Calculated properties

Calculations on ceria (CeO2) [Fm-3m] with RPBE yield a volume of 14 Å³/atom. As measured, it has a volume of 13.18 Å³/atom (298 K, diffraction).
Calculations on ZrHfTi2O8 [P-1] (+2% biaxial strain in the (001) plane, other dimensions held) with CHGNet 0.3.0 (machine-learned potential) yield a ΔE vs. the undeformed cell of 12.61 meV per atom and an average of the two in-plane principal stresses (tension taken as positive) of 8.289 GPa.
Calculations on Bi2FeAlO6 [Pmm2] with LDA (remark: not the ground state) yield a total magnetic moment per atom of 0.5 μ_B/atom.
Calculations on an isolated sheet of Y2OSe2 (on the lattice of Bi2OSe2) with HSE06 yield a computed band gap of 1.2 eV.